Computed values

DD-r²SCANH with spin-orbit coupling run on orthorhombic LaGaO3 [#62], at the r2SCAN geometry finished: calculated min. direct gap = 6.45 eV [expt.: band gap 4.4 eV]
DFT-PBE run on AuTeI [#14] finished: calculated min. direct gap = 1.08 eV [expt.: optical gap 0.9 eV (approximate value, spectral reflectance)]
OFR2 run on IrSi3 [#186] finished: ΔHf = 0.11 eV/atom
DFT-r2SCAN run on chalcopyrite AgGaSe2 [#122] finished: a = 6.013 Å, lattice parameter c = 11.008 Å [expt.: a = 5.985, c = 10.9 Å (chalcopyrite, 298 K)]
AFQMC, under hydrostatic pressure run on KF [#225], at the r2SCAN geometry (remark: in a supercell of 8 atoms, carried to the infinite crystal by the RPA) finished: bulk elastic modulus = 44 GPa [expt.: bulk modulus 30.5 GPa (rocksalt, 293 K)]
vdW-DF2 run on matlockite-type PbBrF finished: a = 4.300 Å, lattice parameter c = 8.031 Å [expt.: a = 4.18, c = 7.59 Å]
RPBE run on trippkeite (CuAs2O4) (remark: it relaxed far from the starting structure) finished: bulk elastic modulus = 6 GPa
BLYP run on Cr2GeC MAX phase finished: orientation-averaged shear modulus G = 71.6 GPa, orientation-averaged Young's modulus = 186 GPa, isotropic Poisson ratio ν = 0.297, elastic modulus C11 = 240 GPa, elastic modulus C12 = 118 GPa, elastic modulus C13 = 96.8 GPa [expt.: shear modulus 80 GPa (211 MAX phase), Young's modulus 245 GPa, Poisson's ratio 0.29 (211 MAX phase)]
PBE+D3 run on CaV2O6 [#12] finished: electronic contribution to the dielectric constant = 4.08
BEEF-vdW run on CeSi [#62] finished: total magnetic moment per atom = 0.63 Bohr magnetons per atom [expt.: saturation moment per atom 0.875 μB (orthorhombic FeB-type, single crystal)]
PET-OMAD, harmonic, on a structure that the potential relaxed and DFT didn't run on rock-salt PbSe [Fm-3m] finished: TO phonon frequency at Γ = 50.4 cm^-1 [expt.: zone-centre TO phonon 44 cm⁻¹ (300 K)]
PBE0 run on Rb [#229] finished: atomic volume = 94.3 Å³ per atom [expt.: volume 87.10 Å³/atom (5 K, diffraction)]
DFT-r2SCAN run on Zr5Pb3 [#193] finished: ΔHf = -0.38 eV/atom [expt.: formation enthalpy -404.8 kJ/mol (high-temperature direct synthesis calorimetry)]
vdW-DF3-opt2, Reuss's bound, as under hydrostatic pressure run on ReB4 [#194] finished: bulk elastic modulus = 306 GPa
MS2 run on La10OSe14 [#142] finished: ΔHf = -2.27 eV/atom
DFT-HSE06 run on ZnTe finished: a = 6.145 Å [expt.: a = 6.089 Å]
DFT-HSE06 run on Na2ZnGe2S6 [#9] finished: ΔHf = -0.81 eV/atom
revPBE+D3 run on CeCoIn5 [#123] finished: orientation-averaged shear modulus G = 47.4 GPa, orientation-averaged Young's modulus = 118 GPa, isotropic Poisson ratio ν = 0.241, elastic modulus C11 = 140 GPa, elastic modulus C12 = 39.3 GPa, elastic modulus C13 = 45.8 GPa
DD-RSH-CAM with spin-orbit coupling run on NaCl-type SrO, at the r2SCAN geometry finished: calculated VBM–CBM gap = 6.36 eV [expt.: band gap 5.77 eV]
r²SCAN-L run on zinc-blende CuBr finished: calculated VBM–CBM gap = 0.65 eV [expt.: band gap 3.1 eV (zincblende, low-temperature data where available)]
r²SCAN0 run on gamma-CsPbI3 [#62] finished: calculated min. direct gap = 3.16 eV
DFT-r2SCAN run on MgZn2-type ScFe2 finished: Fe spin moment = 2.48 μB
revPBE run on scheelite-type BaWO4 (remark: the highest polar mode's) finished: TO phonon frequency at Γ = 776 cm^-1
r²SCANh run on Cr3Ir [Pm-3n] finished: atomic volume = 13.9 Å³ per atom [expt.: volume 12.85 Å³/atom (diffraction)]
MS2 run on monoclinic Sm2O3 finished: a = 14.151 Å, unit cell dimension b = 3.599 Å, lattice parameter c = 8.809 Å, crystallographic angle β = 100.06 deg [expt.: a = 14.16, b = 3.621, c = 8.84 Å (powder X-ray diffraction, on the paper's own axes)]
HSE06+D3 run on defect chalcopyrite HgIn2Te4 finished: calculated min. direct gap = 1.37 eV [expt.: band gap 0.86 eV]
revPBE+D3 run on CsCl-type CsI [#221] finished: elastic modulus C33 = 21.5 GPa, elastic modulus C44 = 5.8 GPa, elastic modulus C66 = 5.8 GPa [expt.: C44 6.2 GPa (single crystal, 298 K, adiabatic)]
revTPSS run on TbB4 [#127] finished: bulk elastic modulus = 187 GPa [expt.: bulk modulus 176.1 GPa (powder, 295 K, diamond-cell XRD to 10 GPa)]
DFT-HSE06 run on HfB2O5 [P21/c] finished: elastic modulus C33 = 464 GPa, elastic modulus C44 = 160 GPa, elastic modulus C66 = 132 GPa
r²SCAN+D3 run on double perovskite Cs2NaFeCl6 [Fm-3m] finished: calculated min. direct gap = 1.67 eV [expt.: band gap 2.48 eV (cubic ordered double perovskite, single crystal, 90 K, optical absorption)]
r²SCAN+rVV10 run on α-quartz GeO2 [#152] finished: atomic volume = 13.2 Å³ per atom [expt.: volume 13.53 Å³/atom (diffraction)]
DFT (LDA) run on Mn3Al2Si3O12 [#230] finished: Mn spin moment = 4.17 μB